1. TiNi<sub>2</sub>Ag in Fm-3m: PBEsol average DOS within approximately ±0.2 eV of the Fermi level 0.938 states/eV per atom, average Fermi velocity 3.396 10⁵ m/s
2. AgAl in P-6m2, +0.8% biaxial strain in the (0001) plane: EAM (force field) (remark: doubtful: it relaxed to a cell whose proportions differ from the given one's by over 8%; without LO-TO splitting) top zone-centre optical mode 245 cm^-1
3. MnFe<sub>3</sub> in C2/m: PW91 (remark: doubtful: it includes the strain energy of another functional's geometry) E<sub>form</sub> 0.04 eV atom⁻¹
4. ordered Si<sub>0.5</sub>Ge<sub>0.5</sub> in C2/m, +0.75% biaxial strain in the (100) plane: PBE unit cell dimension a 13.14 Å, unit cell dimension b 3.999 Å, c 11.30 Å, calculated density 3.741 g/cm^3, avg. NN distance r<sub>NN</sub> 2.407 Å, minimum first-shell coordination distance d<sub>min</sub> of Si 2.373 Å
5. WMoS4, sheet: PBE E<sub>vac</sub> − E<sub>CBM</sub> 3.99 eV
6. VTa2NbSe8 in Pmmm: PBEsol E<sub>form</sub> -0.61 eV atom⁻¹
7. ZnSnAs<sub>2</sub> in P-4m2: PBE0 theoretical E<sub>g</sub>^dir 0.966 eV; vs observed: ZnSnAs2 (chalcopyrite, I-42d): band gap = 0.73 eV (300 K)
8. GaAlO<sub>3</sub> in P2<sub>1</sub>, -0.75% uniaxial strain along [100]: PBE electron effective mass m* 0.41 m₀
9. rhombohedral LiNbO<sub>3</sub> in R3c, +1.5% biaxial strain in the (0001) plane: LDA theoretical E<sub>g</sub>^dir 3.439 eV; vs observed: unstrained LiNbO3 (R3c): smallest direct gap = 4.0 eV (single crystal, 298 K, direct transition)
10. In2ScAlO6 in Cm: PBE theoretical E<sub>g</sub>^dir 2.235 eV
11. β-GaSe: revPBE theoretical E<sub>g</sub>^dir 0.934 eV; vs observed: smallest direct gap = 1.97 eV (powder, diffuse reflectance)
12. HfNb<sub>2</sub>MoN<sub>4</sub> in P2/m, +3% biaxial strain in the (001) plane: optB88-vdW average DOS within approximately ±0.2 eV of the Fermi level 0.343 states/eV per atom